Calculated properties

According to GW (G0W0@r²SCAN), Au2SiS4 in C2/m, No. 12 (start: r²SCAN) has a computed bandgap energy of 1.73 eV. According to GW (G0W0@HSE06), Ba4(Se2)(SeH)2F4 in I4/mmm, No. 139 has a computed bandgap energy of 4.00 eV. At the DFT-HSE06 level, SrAgSb in P6_3/mmc, No. 194 shows a computed bandgap energy of 0.44 eV. According to DFT-r2SCAN, CrMnSn4 in P4/nbm, No. 125 has a computed bandgap energy of 0.00 eV. At the r²SCANh level, LiAc3SnS7 in P63 shows a computed bandgap energy of 3.27 eV. According to DFT-HSE06, Mg3BeS4 in P-43m has a computed bandgap energy of 4.63 eV. At the HSE06+D3 level, Nb3TeI7 in P3m1, No. 156 shows a computed bandgap energy of 1.12 eV. According to DFT-r2SCAN, YMnAl in P4_122, No. 91 has a computed bandgap energy of 0.00 eV. At the DFT-HSE06 level, RbCaAs in P4/nmm shows a computed bandgap energy of 2.11 eV. According to DFT-r2SCAN, MnPO4 in C2/c, No. 15 has a computed bandgap energy of 1.17 eV. At the r²SCAN+U+rVV10 level, RbMnTi2O6 in C2/m, No. 12 shows a computed bandgap energy of 1.32 eV. According to DFT-HSE06, Ir3SbS4 in Cc, No. 9 has a computed bandgap energy of 1.57 eV. According to DFT-HSE06, Hg2RhTaO6 in R32, No. 155 has a computed bandgap energy of 1.62 eV. At the GW (G0W0@r²SCAN) level, Rb2MgCdBr6 in P4/m (start: r²SCAN) shows a computed bandgap energy of 4.50 eV. At the r²SCAN+rVV10 level, Cs2LiBi in Cmcm, No. 63 shows a computed bandgap energy of 0.99 eV. At the DFT-r2SCAN level, Y3RuAl3Si2 in P-62m shows a computed bandgap energy of 0.00 eV. At the DFT-HSE06 level, Rb3Au3As2 in R-3m shows a computed bandgap energy of 1.75 eV. According to DFT-HSE06, RhGe3BP4 in P1, No. 1 has a computed bandgap energy of 1.79 eV. At the DFT-HSE06 level, KScHfO4 in Pmma, No. 51 shows a computed bandgap energy of 5.84 eV. According to DFT-r2SCAN, KB2H7 in Pca2_1, No. 29 has a computed bandgap energy of 7.16 eV. In experiments on ZrSnSe3 (orthorhombic needle-like phase, Pnma), the band gap is 1.07 eV (powder, diffuse reflectance). At the DFT-HSE06 level, ZrSnSe3 in R-3 shows a computed bandgap energy of 0.63 eV. According to DFT-HSE06, cubic CsSnBr3 has a computed bandgap energy of 0.87 eV. At the DFT-HSE06 level, ZrBrCl in P2_1/m, No. 11 shows a computed bandgap energy of 0.83 eV. Experiment gives V6O13 (phase not stated) a band gap of 0.12 eV (100 K, insulating phase, approximate, angle-integrated photoemission gap, soft X-ray photoemission). According to DFT-r2SCAN, V6O13 in Cm, No. 8 has a computed bandgap energy of 0.00 eV. In experiments on NiGa2S4 (P-3m1), the optical gap is 1.5 eV (trigonal layered, single crystal, reflectance with Kramers-Kronig analysis). At the DFT-HSE06 level, NiGa2S4 in P-3m1, No. 164 shows a computed bandgap energy of 2.13 eV. According to DFT-HSE06, Ba3Al2P4 in C2/c, No. 15 has a computed bandgap energy of 1.76 eV. At the DFT-HSE06 level, anti-Ruddlesden-Popper Sr4Sb2O shows a computed bandgap energy of 1.54 eV. According to DFT-r2SCAN, Au2In2Bi in P63/mmc has a computed bandgap energy of 0.00 eV. According to DFT-HSE06, HfVF6 in Fm-3m, No. 225 has a computed bandgap energy of 4.00 eV. According to HSEsol, Cs2MgI4 in I4/mmm has a computed bandgap energy of 3.63 eV. According to PBE0, PdF2 in I41/amd has a computed bandgap energy of 4.22 eV. At the DFT-HSE06 level, PdICl in P3m1, No. 156 shows a computed bandgap energy of 1.46 eV.